α-Cu(IO<sub>3</sub>)<sub>2</sub> by r²SCAN+U -> density 5.19 g/cm^3, energy relative to the most stable decomposition products -60 meV/atom; vs expt.: density = 5.275 g/cm³ (α, monoclinic)
YCo2Ga3 (P6/mmm), temperature: 300 by PET-OMat, anharmonic (SCPH), on a structure that the potential relaxed and DFT didn't -> lowest static mode wavenumber in the superlattice at room temperature from SCPH using a machine-learned force field 47 1/cm, static-limit frequency of the lowest-lying mode that doubles the unit cell, from SCPH at room temperature with a machine-learned force field 47 1/cm, σ^A (300 K, SCPH, MLIP, incl. zero-point motion) 0.22, vibrational contribution to the free energy at room temperature by SCPH with a machine-learned force field (MLFF) -26.9 meV/atom, dynamical stabilization temperature (SCPH, machine-learned potential) 0.0 K, MLIP-based SCPH anharmonicity σ at room temperature excluding zero-point fluctuations 0.22
TlBiP2S6 (P21) by r²SCAN+rVV10 -> density 4.65 g/cm^3, energy relative to the most stable decomposition products -17 meV/atom, cohesive energy (E<sub>coh</sub>) 3.48 eV per atom
Al4 Ni1 Zn1 (I4/mcm, #140), along: 0 0 1 by DFT-r2SCAN -> σ<sub>ideal</sub> (tension ∥ c) 8.36 GPa, tensile strain at maximum stress 11 %
zinc blende BeS (F-43m, #216) by r²SCAN+rVV10 -> shear modulus 70 GPa, Young's modulus 170 GPa
LiAsTeO6 (P312) by diffusion Monte Carlo on cohesion (with LDA's fixed nodes) -> diffusion Monte Carlo cohesive energy 3.88 eV per atom
CuTi4Se8 (P-3m1) by DFT-PBEsol -> bulk modulus K 57 GPa
Sb3 Se6 Y1 (P2<sub>1</sub>/m, #11) by r²SCAN+rVV10 -> density 5.73 g/cm^3, energy relative to the most stable decomposition products 46 meV/atom, cohesive energy (E<sub>coh</sub>) 3.61 eV per atom
beta-Ti<sub>3</sub>Au (Pm-3n, #223) by DFT-PBEsol -> heat of formation -0.4 eV per atom
KH2AsO4 (Fdd2) by DFT-r2SCAN -> shear modulus 15 GPa, Young's modulus 38 GPa
hercynite (FeAl<sub>2</sub>O<sub>4</sub>) by DFT-r2SCAN -> density 4.29 g/cm^3, energy relative to the most stable decomposition products 49 meV/atom, cohesive energy (E<sub>coh</sub>) 6.04 eV per atom; vs expt.: density = 4.265 g/cm³ (hercynite, spinel, 298 K, X-ray diffraction)
Mg1 O4 Ru1 (Cmcm, #63), double counting: following, bands: r2scan, kelvin: 600 by r²SCAN+DMFT at 600 K -> magnetic-ion share of the DOS at whichever edge of that gap has the smaller share 46 %
Ge5 Si11 (P1, #1), (10-1) slab by DFT-r2SCAN (remark: may be polar) -> surface energy σ 1.5 J/m^2
Nd10In3Te3 (P-62m) by DFT-r2SCAN (remark: 4f moments left out; the magnetic order is undecided) -> net magnetization 0.0 Bohr magnetons per atom
Mn1 O5 V2 (Cmcm, #63), start: HSE06 by G0W0 from HSE06 -> QP energy gap E<sub>g</sub> from HSE06-based G0W0 4.25 eV, minimum spin-conserving direct band gap (HSE06+G0W0) 4.25 eV, CBM exchange splitting (G0W0, HSE06 starting point) 0.00 eV, VBM spin splitting (G0W0, HSE06 starting point) 0.00 eV
Ca1 Ni2 P4 (Fddd, #70) by PBEsol+DMFT at 600 K with a fixed double counting, paramagnetic -> energy gap from paramagnetic DMFT 0.0 eV, DMFT mass renormalization 1.16, DMFT-calculated electronic heat capacity coefficient per f.u. 6.6 mJ/(mol K²), largest instantaneous local magnetic moment along one axis from DMFT 0.97 μ_B, largest long-time local moment (z component, paramagnetic DMFT) 0.06 μ_B
hexagonal Sc<sub>3</sub>In by DFT-r2SCAN -> bulk modulus K 68 GPa
Al1 P1 S2 Se2 (C2, #5) by derived from DFT (r²SCAN) -> energy gap E<sub>g</sub> of the r²SCAN calculation used as input to G₀W₀ 2.63 eV
Sr2CuIn3 (Cm) by the RPA on formation and cohesion (on r²SCAN's orbitals) -> cohesive energy in the random-phase approximation 2.67 eV per atom
Bi1 Cs1 O2 (C2/c, #15) by DFT-r2SCAN -> average potential for lithium uptake down to 1.5 V 1.79 V, specific capacity Q for Li at potentials ≥ 1.5 V 287 mAh/g, volume change on Li uptake down to 1.5 V 51 %, proportion of total capacity available from complete Bi reduction 75 %
AgAu7Al2 (I4/mmm) by DFT-r2SCAN -> density 14.20 g/cm^3, energy relative to the most stable decomposition products 5 meV/atom, cohesive energy (E<sub>coh</sub>) 3.59 eV per atom, N(E<sub>F</sub>) 0.29 per eV per atom
CuAl2AsSe2 (I-4m2) by DFT-HSE06 -> calculated lowest direct bandgap 1.83 eV, calculated band gap including spin-orbit coupling 1.77 eV
Sr2GdRuO6 (P21/c) by DFT-r2SCAN -> V/N 14 Å3/atom
Ca1 N2 Zn2 (P-3m1, #164) by DFT-r2SCAN -> calculated band gap 1.1 eV; vs expt.: band gap = 1.9 eV (crystalline Ca1 N2 Zn2, powder, 300 K, optical absorption)